Computed values

Li2NbBiO6 [R3], +1.5% biaxial strain in the (0001) plane by optB88-vdW → conduction-band effective mass 0.65 m_0
MgGa2H8 [P-3m1] by DFT (PBEsol) → conduction-band effective mass 0.46 m_0
LuTaO4 [P-4m2] by DFT-LDA → calculated minimum vertical band gap 2.607 eV
Al6 As5 P1 [Cm] by PET-MAD-S 1.6 (machine-learned potential) → ΔE$_{f}$ -0.63 eV atom⁻¹
Al1 In1 O7 Zn4 [P6$_{3}$/mmc] by DFT (PBE) → ΔE$_{f}$ -1.76 eV atom⁻¹
BaCuSF [P4/nmm] by PBE0 → calculated band gap 3.42 eV [observed: band gap 3.2 eV (298 K, bulk sample, undoped)]
silicon disulfide [P6$_{2}$22] by GLLB-SC → direction-averaged hole mass m$_{h}$ (harmonic mean) 1.070 m_0
Au1 I4 Na3 [R$\bar{3}$m] by PBE0+D3(BJ)-ATM → calculated minimum vertical band gap 3.174 eV
Nb1 O6 Sc2 Sr1 [R32], at 3 GPa by r²SCAN+SOC → DOS at E$_{F}$ 0.561 states/eV per atom
MoVS4 [P-6m2], at 1 GPa by DFT-LDA (remark: doubtful) → V/N 16.0 Å³/atom
Zn2SSe [P3m1], +4.5% uniaxial strain along [11-20] by PBEsol+D3(BJ) → calculated band gap 1.68 eV
S4 Ta1 W1, 2D sheet by DFT (PBE) → lowest optical phonon frequency at Γ (imaginary shown as negative) 115.5 1/cm
Cd1 Te2 Zn1 [R3m] by revPBE+D3(BJ) → direction-averaged hole mass m$_{h}$ (harmonic mean) 0.180 m_0
PbSiGe2 [P3m1] by r2SCAN meta-GGA → lowest optical phonon frequency at Γ (imaginary shown as negative) 31.37 1/cm
B20 nickel monosilicide [P2$_{1}$3] by vdW-DF2 → V/N 12.5 Å³/atom [observed: NiSi (Pnma): volume 12.10 Å³/atom (diffraction)]
β-Ca$_{3}$Al$_{2}$N$_{4}$ by DFT (PBE) → shortest center-to-vertex distance in the Al coordination polyhedron 1.906 Å, longest center-to-vertex distance in the Al coordination polyhedron 1.981 Å